[DFT (PBE)] CdMgSSe [#156], under uniaxial strain of +1% in the [1-100] direction: lattice constant a = 4.236 Å, lattice constant c = 13.67 Å, density = 3.902 g/cm³, mean distance to the nearest neighbour = 2.536 Å, shortest distance from Cd to its first shell of neighbours = 2.571 Å, longest distance from Cd to its first shell of neighbours = 2.674 Å
[PET-OMAD-S (machine-learned potential)] C15 CaAl2 [#227]: volume = 21 Å³/atom; vs measured: volume 21.49 Å³/atom (diffraction)
[rev-vdW-DF2] Cd4SeS3 [#123]: density = 6.143 g/cm³, mean distance to the nearest neighbour = 2.720 Å, lattice constant a = 3.910 Å, lattice constant c = 11.05 Å, mean distance from the Cd site to its 3 nearest neighbours = 2.745 Å
[PBEsol+D3] ZnTe, biaxially strained by +3.6% in the (001) plane, cell otherwise fixed: hole mass (harmonic mean over directions) = 0.122 m_e; vs measured: unstrained ZnTe (zincblende, F-43m): hole mass 0.65 m_e (300 K)
[DFT (r2SCAN)] YInGa2N4 [#82]: mean electron mass = 0.21 m_e
[PW91] PbFe2HfO6 [#146] (remark: doubtful: it includes the strain energy of another functional's geometry): energy of formation = -2.0 eV/atom
[DFT-LDA] InAlP2 [P-4m2], -0.5% uniaxial strain along [110]: computed band gap = 1.4 eV; vs measured: Al0.5In0.5P (alloy, F-43m): smallest direct gap 2.69 eV (film, 5 K)
[DFT (PBE)] Sr2ScTaO6 [#25] (remark: doubtful): hole mass (harmonic mean over directions) = 1.576 m_e